Simulation summary

Task: estimate the optPBE-vdW result for ZrPt6Cu (space group P4/mmm) (at 8 GPa).
Answer: calculated band gap 0.00 eV

Task: estimate the HSE06 result for SrCuSeF (space group P4/nmm, tetragonal) ((001) plane strained biaxially by -0.75%).
Answer: calculated band gap 2.54 eV
In the lab, SrCuSeF (P4/nmm) shows a band gap of 2.8 eV (film, UV-vis-NIR optical transmission).

Q: What does HSE06 give for Cd$_{3}$Pb$_{2}$Se$_{5}$ (space group Imm2, orthorhombic) (in the Cd$_{3}$Hg$_{2}$Se$_{5}$ lattice)?
A: The calculated band gap is 1.75 eV.

Task: estimate the LDA result for InGa2N2Sb (space group P3m1) (on the lattice of InAl2N2Sb).
Answer: calculated band gap 0.00 eV